When moganite (SiO<sub>2</sub>) ((100) biaxial strain, ε = +3%) is calculated with DFT (PBEsol), the E(ε) − E(0) is 3.058 meV/atom and the mean in-plane normal stress in the tension-positive convention is 1.211 GPa.
When hexagonal As1 Li1 Ru1 [P-62m, no. 189] is calculated with DFT (PBEsol), the ΔH<sub>f</sub> is -0.40 eV atom⁻¹.
When tetragonal Ag1 Ga1 Mg2 Te4 [I-42m, no. 121] (uniaxial strain ε = +4.5% along [001]) is calculated with hybrid DFT (HSE06) (remark: without LO-TO splitting), the highest-frequency Γ mode without LO–TO splitting is 261 cm^-1.
When triclinic B2 S6 Si1 Sr1 [P1, no. 1] (cell parameters taken from BaB<sub>2</sub>SiS<sub>6</sub>) is calculated with DFT (r2SCAN), the computed minimum direct energy gap is 3.369 eV.
We ran DD-RSH-CAM on chalcopyrite AgAlSe2 [I-42d] (-2% uniaxial strain along [100]) and found that its computed minimum direct energy gap is 2.831 eV. Measurements on unstrained AgAlSe2 (I-42d) find a band gap of 2.55 eV.
We ran DFT (r2SCAN) on monoclinic As1 P1 Sb2 Sc4 [P2/m, no. 10] and found that its mean Sb–neighbor distance (6 nearest neighbors) is 2.918 Å.
When orthorhombic Ga1 Ru1 Zn1 [Cmcm, no. 63] is calculated with WC, the atomic volume is 13.8 A^3/atom.
We ran optB86b-vdW on cubic Ga1 N1 Y3 [Pm-3m, no. 221] and found that its computed band gap is 0.00 eV.
When cubic Al2 Ni1 Pt1 [Fm-3m, no. 225] is calculated with GAM, the computed band gap is 0.00 eV.
When rhombohedral La1 Li1 S2 [R-3m, no. 166] is calculated with PBEsol+D3, the m<sub>h</sub>* (harmonic average over directions) is 0.967 m_e.
When SnGeSi6 [Pmm2] (at 4 GPa) is calculated with PET-OMAD-S (machine-learned potential), the atomic volume is 20.9 A^3/atom.
We ran DFT (r2SCAN) on tetragonal Cd1 F6 Tl2 Zn1 [P4/mmm, no. 123] (pressure: 4 GPa) and found that its frequency of the lowest Γ-point optical mode (negative values denote imaginary frequencies) is 11.31 cm^-1, its mean electronic dielectric constant ε<sub>∞</sub> is 3.219, its directionally averaged long-wavelength refractive index is 1.794 and its birefringence Δn (n<sub>e</sub> − n<sub>o</sub>) is 0.004.
When tetragonal Au4 Cu2 Ni1 [I4/mmm, no. 139] is calculated with SevenNet-0 (machine-learned potential), the atomic volume is 16.5 A^3/atom.
When KTlS [P3m1] is calculated with DFT (PBEsol), the frequency of the lowest Γ-point optical mode (negative values denote imaginary frequencies) is 88.15 cm^-1, the mean electronic dielectric constant ε<sub>∞</sub> is 5.764 and the directionally averaged long-wavelength refractive index is 2.401.
When TaIrGe [F-43m] is calculated with DD-RSH-CAM, the computed minimum direct energy gap is 2.111 eV.
We ran hybrid DFT (HSE06) on orthorhombic Al1 As1 Ga3 Sb3 [Pmm2, no. 25] ((100) biaxial strain, ε = +1.2%) and found that its atomic volume is 27.9 A^3/atom.
We ran r2SCAN+rVV10 on monoclinic Se6 Sn1 Ti2 [C2/m, no. 12] and found that its bulk elastic modulus is 34 GPa.
We ran LDA+U on trigonal Pd1 S8 Sr1 V2 [P-3, no. 147] and found that its bulk elastic modulus is 50 GPa.
We ran DFT (PBEsol) on zinc-blende CdSe [F-43m, no. 216] ((110) biaxial strain, ε = +2%) (remark: without LO-TO splitting) and found that its highest-frequency Γ mode without LO–TO splitting is 164 cm^-1. Experiment gives unstrained CdSe (zincblende, F-43m) a zone-centre TO phonon of 169 cm⁻¹ (300 K).
We ran sX-LDA on tetragonal C1 Si7 [I-42m, no. 121] and found that its computed minimum direct energy gap is 0.646 eV.
When CrB-type YSi (uniaxially strained by -4.5% along [010], zero transverse strain) is calculated with DFT (r2SCAN), the frequency of the lowest Γ-point optical mode (negative values denote imaginary frequencies) is 159.5 cm^-1.
We ran AM05 on L12 TiNi<sub>3</sub> [Pm-3m, no. 221] and found that its frequency of the lowest Γ-point optical mode (negative values denote imaginary frequencies) is 206.9 cm^-1.
When tetragonal Al4 Ca1 Ga3 [P4/mmm, no. 123] (cell parameters taken from SrGa<sub>3</sub>Al<sub>4</sub>) is calculated with DFT (r2SCAN), the density of states within about 0.2 eV of the Fermi energy is 0.233 states/eV per atom.
We ran vdW-DF-cx on Tl2GeSeTe [P21/m] and found that its m<sub>h</sub>* (harmonic average over directions) is 0.517 m_e.
We ran DFT (PBEsol) on Nb<sub>2</sub>GaC MAX phase [P6<sub>3</sub>/mmc, no. 194] ((10-10) biaxial strain, ε = +0.8%) and found that its atomic volume is 14.3 A^3/atom.
When monoclinic Ge1 Hg1 Li2 S2 Te2 [C2, no. 5] is calculated with LC-ωPBE, the atomic volume is 24.7 A^3/atom.
We ran hybrid DFT (HSE06) on trigonal O1 Se2 Sr3 [P-3m1, no. 164] (cell parameters taken from Sr<sub>3</sub>OS<sub>2</sub>) and found that its computed minimum direct energy gap is 3.455 eV.
When monoclinic Bi1 La1 Li2 S3 Se1 [Pm, no. 6] is calculated with DFT (r2SCAN), the mean Se–neighbor distance (6 nearest neighbors) is 2.934 Å and the mean S–neighbor distance (6 nearest neighbors) is 2.849 Å.
When tetragonal As1 B2 Sb1 [P-4m2, no. 115] (under +3% shear between [100] and [001]) is calculated with hybrid DFT (HSE06), the computed band gap is 1.31 eV.
When Cd3HgS3Te [P3m1] is calculated with DFT (PBEsol), the frequency of the lowest Γ-point optical mode (negative values denote imaginary frequencies) is 24.58 cm^-1.
We ran DFT (r2SCAN) on IrPt3Rh4 [R-3m] (at 1.5 GPa) and found that its ΔV/V<sub>0</sub> is -0.511 %.
When monoclinic Ga2 In3 P4 Sb1 [Cm, no. 8] (under +2.25% shear between [100] and [010]) is calculated with MACE-MPA-0 (machine-learned potential), the E(ε) − E(0) is 0.973 meV/atom and the shearing stress (τ) is 0.534 GPa.